Calculated properties

Compound, Symmetry, System, Functional, Remark, Result, expt.
tetragonal Rb₁₆Hg₇PdF₃₂, "P4/mmm, #123", -, r2SCAN0, -, density ρ 5.16 g/cm^3; energy relative to competing phases 5 meV per atom, -
orthorhombic Na₂HoMoO₄(PO₄), "Ibca, #73", oxygen vacancy (V_O), the study of a defect in DD-RSH-CAM (with r2SCAN's lattice and size correction), 4f levels left out, anion-vacancy donor transition level below E_C calculated with DD-RSH-CAM 2.74 eV, -
Mg2ZnAs2, P3m1, -, G0W0 with spin-orbit coupling, -, computed E_gap 1.36 eV, -
orthorhombic BiCu₃O₆, "Cmmm, #65", "neutral oxygen vacancy (V_O), in the oxygen-rich limit", DFT-r2SCAN, -, energy of formation 0.60 eV, -
orthorhombic GaAlN₂, "Pna2₁, #33", -, G₀W₀@r2SCAN (with r2SCAN's spin-orbit coupling added), -, computed spin-orbit-corrected G0W0 minimum direct gap 4.94 eV; computed difference between the direct and fundamental band gaps (G0W0+SOC) 0.00 eV, -
orthorhombic ScCoSn, "Pnma, #62", (101) surface plane, DFT-r2SCAN, -, fluorine adsorption energy calculated with the r²SCAN functional -2.306 eV, -
CaSeO3, P21/c, -, "r2SCAN's bands and phonons, by Fröhlich's formula", -, "larger of the electron and hole Fröhlich coupling constants, using r2SCAN phonons 6.3", -
tetragonal BaThV₂O₈, "I-4m2, #119", -, DFT-r2SCAN, -, magnetization M 0.00 μ_B/atom, -
tetragonal Bi₇Ga₁₆WS₃₂, "I4, #79", -, DFT-r2SCAN, -, compression modulus 26 GPa, -
triclinic CuNi₇Ta₁₆O₄₈, "P-1, #2", -, r2SCAN+U, -, density ρ 8.42 g/cm^3; energy relative to competing phases 4 meV per atom, -
tetragonal ZnBe₃Te₄, "I-42m, #121", -, DFT-HSE06, -, computed minimum direct band gap 2.72 eV, -
orthorhombic SrPbGeO₄, "P2₁2₁2₁, #19", neutral oxygen vacancy (V_O), DFT-r2SCAN, -, change in total supercell magnetisation on introducing a vacancy 0.00 μB, -
MgTe, F-43m, (110) surface, DFT-r2SCAN, -, electron affinity (semilocal DFT) 3.02 eV; IE (semilocal DFT) 6.12 eV, -
triclinic SrMn₂₃F₄₈, "P1, #1", -, r2SCAN+U, -, density ρ 3.99 g/cm^3; energy relative to competing phases 8 meV per atom, -
WC-type ZrS, "P-6m2, #187", -, r2SCAN+rVV10, -, mean atomic volume 17.8 Å3/atom, ZrS (P4/nmm): volume = 19.88 Å³/atom (diffraction)
rhombohedral MnNi₄Ga₃, "R-3m, #166", (11-20) surface plane, DFT-r2SCAN, -, γ_surf 1.45 J m⁻², -